TM predicts that S₇Se₃Sn₃Zr₂ in Cm (remark: doubtful: it includes the strain energy of another functional's geometry) has an energy of formation of -0.93 eV/atom.

r2SCAN+D4 predicts that CaSb in P6₃/mmc has a volume of 32.2 Å³/atom.

PBEsol predicts that V2Pt9Ag in P4/mmm has a density of states within about 0.4 eV of the Fermi level of 0.975 states/eV per atom, a spin polarisation near the Fermi level of 23.83 % and a largest spin moment on one atom of 0.524 μB.

PBEsol gives a neutral missing iron atom (v(Fe)) (site 2 of 4) in CoFe₅Ge₆ in P2/m (24-atom simulation cell) a density of states within about 0.4 eV of the Fermi level of 0.786 states/eV per atom, a spin polarisation near the Fermi level of -41.50 %, a net spin moment of the cell of 10.82 μB and a largest spin moment on one atom of 1.658 μB.

r²SCAN predicts that the (101̄0) surface of NiO₃Sr in P6₃mc (film thickness 9.3 Å) has a surface energy of 0.72 J/m2.

r²SCAN gives the (101) surface of Sc5Au4In in P4/mmm (6.6 Å film) a surface energy of 1.42 J/m2.

WC gives the (010) surface of AgCuNiSn in Ama2 (film thickness 8.9 Å) (remark: doubtful: it includes the strain energy of another functional's geometry) a surface energy of 0.97 J/m2.

PBEsol predicts that oxygen on the phosphorus site (O(P)) in Al₅P₂Sb₃ in I4̄m2 (1 of 10 replaced) has a calculated gap between filled and empty levels of 0.000 eV.

HSE06 gives CsH₂O₂P in Pnma a calculated widest gap near the Fermi level of 6.663 eV and a calculated gap between filled and empty levels of 6.663 eV.

In experiments on undoped AgIn5Te8 (P-42m), the band gap is 1.11 eV (optical). AM05 gives selenium on the tellurium site (Se(Te)) (next to 1 Ag and 2 In) in AgIn₅Te₈ in P4̄2m (1 of 16 replaced) a calculated widest gap near the Fermi level of 0.263 eV and a calculated gap between filled and empty levels of 0.263 eV.

PBEsol predicts that silicon on the germanium site (Si(Ge)) in Co₄Ga₃Ge in R3 (1 of 4 replaced) has a density of states within about 0.4 eV of the Fermi level of 0.895 states/eV per atom, a spin polarisation near the Fermi level of -20.21 % and a largest spin moment on one atom of 0.499 μB.

r²SCAN predicts that the (100) surface of Ge9C in Imm2 (5.8 Å film) has a surface energy of 1.03 J/m2.

LDA predicts that Cd₄S₃Se in Pmmm (remark: doubtful: it includes the strain energy of another functional's geometry) has an energy of formation of -0.54 eV/atom.

HSE06 predicts that the (110) surface of Co₂Ga₈Mn in Cmmm (film thickness 19.2 Å) has a net moment of 0.41 μB/atom.

PBEsol gives a neutral missing iron atom (v(Fe)) (next to 4 Fe, 4 Ni and 4 Pt) in Fe₂MnNi₂Pt in P4mm (supercell size: 54 atoms, reference: pure elements) (remark: not the ground state) a defect formation energy of 1.81 eV.

r²SCAN predicts that a slab cut parallel to the (101̄1) plane of AlFe₃Ge (thickness: approx. 8 Å, indexing: ordered cell, substitution: Zn for outermost Al) (remark: doubtful) has a work function of 4.30 eV.

HSE06 gives the (110) surface of CdSnHg2Se4 in Pmn21 (11.4 Å film) a mean distance to the nearest neighbour of 2.641 Å, a distance between the film's outermost nuclei of 10.83 Å and a shortest distance between two atoms of 2.565 Å.

r²SCAN gives Cd₃Hg₂SbSe₅Zn in P1 (two solute atoms near each other) a shortest distance between the two Sb atoms of 2.892 Å.

HLE16 gives sulfur on the oxygen site (S(O)) (site 3 of 6) in α-CuI₂O₆ (1 of 24 replaced) (remark: doubtful: the run may have ended in a false, metastable or unconverged electronic or spin state) a net spin moment of the cell of 0.001 μB and a largest spin moment on one atom of 0.004 μB.

PBEsol gives a neutral Na vacancy in Na2H4AlO4Cl in P4/nmm (48-atom cell) a net spin moment of the cell of 1 μB and a largest spin moment on one atom of 0.061 μB.

PBEsol gives antimony on the tin site (Sb(Sn)) (next to 4 S and 2 Se) in S₃SeSnZr in C2/m (1 of 4 replaced) a substitution energy of 0.44 eV.

HSE06 gives RuPb2 in I4/mcm an elastic constant C33 of 166.5 GPa, an elastic constant C44 of 36.28 GPa, a highest zone-centre vibration of the computed cell of 186.8 cm⁻¹, a Poisson's ratio (Hill average) of 0.309, a longitudinal speed of sound in a polycrystal of 3.514 km/s and a transverse speed of sound in a polycrystal of 1.846 km/s.

PBEsol gives an atomically thin sheet of AsGe₉S₉Se₈ (two solute atoms near each other) a density of states within about 0.4 eV of the Fermi level of 0.055 states/eV per atom.

r²SCAN gives Sr2Ag2ZrSe2S3 in C2/m an energy of formation of -1.51 eV/atom.